DFT results

According to OFR2, InPbSb2 [R-3m] has a volume of 29.0 Å³/atom. At the vdW-DF3-opt1 level, MnIr [Pmma] (remark: not the ground state; doubtful) shows a volume of 12.3 Å³/atom. Experiment gives MnIr (P4/mmm) a volume of 13.53 Å³/atom (diffraction).